Q: What does MACE-MPA-0+D3(BJ) (machine-learned potential) give for BaPbHf2O6 in P4/mmm, tetragonal?
A: The formation energy is -3.19 eV/atom.

Q: What does DFT (LDA) give for Sb3As in R3m, rhombohedral?
A: The atomic volume is 27.0 Å3/atom.

Task: estimate the r2SCAN+rVV10 result for a 2D slab of ordered In0.5Ga0.5S in P-3m1, trigonal (1L nanosheet).
Answer: calculated E_g 2.46 eV

Q: What does DFT-PBEsol give for a substitutional N impurity at the Ge site in Si4Ge3C in P-43m, cubic (sublattice concentration 1/12)?
A: The electronic DOS in a window of about ±0.4 eV centered on the Fermi energy is 0.160 states/eV per atom.

As measured, InN (wurtzite, P63mc) has a formation enthalpy of -4.6 kcal/mol (298 K).
Q: What does PET-OMAD-S (machine-learned potential) give for zinc-blende InN?
A: The formation energy is -0.01 eV/atom.

Task: estimate the r2SCAN+D3(BJ) result for a 2D slab of B4N3P in R-3m, rhombohedral (3-layer slab).
Answer: average nearest-neighbor distance 1.509 Å, thickness excluding van der Waals radii 9.011 Å and average layer-to-layer distance 3.905 Å

Q: What does DFT-PBEsol give for LaBi2FeO6 in R3, rhombohedral?
A: The largest atomic spin magnetic moment is 3.922 Bohr magnetons.

Task: estimate the DFT-PBE result for the (001) surface of YNbO4 in P2/c (8.0 Å film).
Answer: electron affinity χ 3.66 eV

Q: What does DFT-PBE give for the (001) surface of rock-salt TaC in Fm-3m (11.2 Å film)?
A: The average nearest-neighbor distance is 2.186 Å, the vertical distance between the film's topmost and bottommost nuclei is 9.100 Å and the smallest interatomic separation is 2.108 Å.

Task: estimate the revTPSS result for WAl5 in P6322.
Answer: electronic DOS in a window of about ±0.4 eV centered on the Fermi energy 0.187 states/eV per atom

Experiment gives CaCo2As2 (I4/mmm) c = 10.273 Å (ThCr2Si2-type collapsed tetragonal, x-ray diffraction).
Q: What does DFT-PBE give for CaCo2As2 in I4/mmm, tetragonal?
A: The a-axis length is 4.020 Å and the c-axis length is 10.28 Å.

Task: estimate the HSE06@PBE result for the (11-20) surface of ordered Ga0.5Al0.5N in P3m1, trigonal (t_film = 9.5 Å).
Answer: calculated smallest direct gap 3.466 eV

When AlN (phase not stated) is measured, the electron affinity is 1.9 eV (clean surface, approximate).
Q: What does PBE+D3(BJ) give for the (10-10) surface of layered hexagonal AlN in P6_3/mmc, hexagonal (t_film = 14.3 Å)?
A: The electron affinity χ is 2.86 eV.

Q: What does DFT-PBEsol give for the (001) surface of B20 NiSi (t_film = 8.9 Å)?
A: The surface formation energy is 1.08 J/m2.

Task: estimate the DFT-PBE result for a 2D slab of SnSTe.
Answer: electronic DOS in a window of about ±0.4 eV centered on the Fermi energy 0.238 states/eV per atom

Q: What does DFT-r2SCAN give for substitutional Ag in Al in Fm-3m, cubic (sublattice concentration 1/27)?
A: The a-axis length is 3.995 Å, the average bond length at the dopant site (12 nearest neighbors) is 2.832 Å and the ΔV/V (per-atom volumes) is 0.399 %.